Calculated properties

Compound  Space group  Case  Method  Cell volume per atom [Å3/atom]  observed
ordered GaGeTe0.75S0.25  Pm  -  PET-OMat-S+D3(BJ) (machine-learned potential)  26  -
KMg4As3  R-3m  -  PBEsol  25  -
Ni2AgCuIn8  P422  -  HSE12+SOC  20  -
FeMn3Ni3  R3m  uniaxial strain ∥ [0001]: -0.8%  PBEsol  10  -
Mg6Te5Se  C2/m  -  SevenNet-l3i5 (machine-learned potential)  26  -
Si5S6  C2/m  -  r2SCAN  18  -
BaY2O2  I4/mmm  -  LDA  26  -
elemental selenium  C2/m  -  r2SCAN+rVV10  27  Se (P21/c): volume 30.28 Å³/atom (diffraction)